{"compound": "C2 Ga1 In1 V4", "space_group": "P-6m2, no. 187", "method": "GGA-PBEsol", "bulk modulus [GPa]": 180}
{"compound": "Er1 O2 Rb1", "space_group": "R-3m, no. 166", "method": "r2SCAN meta-GGA", "atomic volume [Å3/atom]": 17, "expt.": "volume = 16.66 Å³/atom (diffraction)"}